According to MACE-MPA-0 (machine-learned potential), AlCo2Rh (Pmmm, #47) has a softest optical mode frequency at q = 0 (negative if unstable) of 115.3 1/cm.
According to DFT (r2SCAN), Al2Mo (P4/mmm, #123) (under biaxial strain of +1.5% in the (001) plane, other dimensions fixed) (remark: without LO-TO splitting) has a highest-frequency Γ mode without LO–TO splitting of 357 1/cm.
According to DFT (r2SCAN), CNb2Si (Pmmn, #59) (at p = 12 GPa) has a density of states within about 0.2 eV of the Fermi energy of 0.530 states/eV per atom.
At the DFT (r2SCAN) level, AgOsTaZn (P4mm, #99) (at p = 8 GPa) shows a density of states within about 0.2 eV of the Fermi energy of 0.443 states/eV per atom and an average Fermi velocity of 4.493 10⁵ m/s.
According to revPBE, tetrataenite (FeNi) (uniaxial strain ∥ [001]: -0.75%) has a density of states within about 0.2 eV of the Fermi energy of 0.629 states/eV per atom, an average Fermi velocity of 4.595 10⁵ m/s, a spin polarization near the Fermi level of -46.32 % and a maximum local spin moment of 2.660 Bohr magnetons. When unstrained FeNi (alloy, Fm-3m) is measured, the ordered moment is 2.6 μB (for Fe, neutron diffuse scattering).
At the DFT (PBE) level, calcium orthostannate (Pbam, #55) (uniaxial strain ∥ [001]: -1%) shows a lattice parameter along the a axis of 5.796 angstrom, a b lattice parameter of 9.872 angstrom, a length of lattice vector c of 3.270 angstrom, a ρ_calc of 4.666 g/cm^3, a nearest-neighbor distance averaged over all atoms of 2.177 angstrom and a minimum first-shell distance around Sn of 2.060 angstrom. Experiment gives Ca2SnO4 (orthorhombic Pb2PtO4-type, Pbam) a = 5.75, b = 9.699, c = 3.266 Å (powder XRD, on the paper's own axes).
According to SevenNet-l3i5 (machine-learned potential), Sc2ZrAs2S2 (Pmmm) (-1.5% biaxial strain in the (010) plane) has an E(ε) − E(0) of 5.995 meV atom⁻¹ and a mean biaxial stress (tension positive) of -3.062 GPa.
According to LAK, C2Co3Fe3Mg2 (P-4m2, #115) has a magnetization M of 1.1 μB per atom.